Ag2Al2STe3 (P1, triclinic), P1 ordering, 50% unlike pairs by PBEsol → energy per atom referenced to the C2 atomic arrangement 0.000 meV per atom
SnGe3Se3Te (Amm2) by vdW-DF-C09 (remark: doubtful) → directionally averaged hole effective mass (harmonic mean) 0.116 mₑ
SrAl2O4 (P21, monoclinic) by HSE06 → computed E_gap 5.96 eV; vs expt.: band gap 6.5 eV
YPt2B2C (I4/mmm, tetragonal), ε_[001] = +1%, uniaxial by HISS+SOC → computed E_gap 0.00 eV; vs expt.: unstrained YPt2B2C (LuNi2B2C type, I4/mmm): band gap 0 eV (a metal, no gap)
Y2TiCu6 (P6/mmm, hexagonal) by PBEsol → V/N 15.8 Å³/atom
Li4Sr4As3P (Pm, monoclinic), P = 1 GPa by BEEF-vdW → V/N 22.6 Å³/atom
PbSn2Se2Te (P3m1, trigonal) by PET-OMAD-S (machine-learned potential) → formation energy per atom -0.42 eV/atom
C22H4F8O2 (P-1, triclinic), P = 6 GPa by PET-MAD-S 1.6+D3(BJ) (machine-learned potential) → V/N 8.7 Å³/atom; vs expt.: C22H4F8O2 (P-1) at ambient pressure: volume 11.08 Å³/atom (296 K, diffraction)
BaLa2Ir (R-3m, rhombohedral) by PET-OMat-S (machine-learned potential) → V/N 41.1 Å³/atom
ordered SnSe0.75Te0.25, free-standing 2D crystal by SCAN+rVV10 → valence band maximum below the vacuum level 4.50 eV
VMnAl2 (P4/mmm, tetragonal), +1.5% equibiaxial strain in (001) by LDA → computed E_gap 0.00 eV
ordered Ga0.5Al0.5As (P3m1, trigonal) by QSGW → computed direct gap Eg,dir 2.104 eV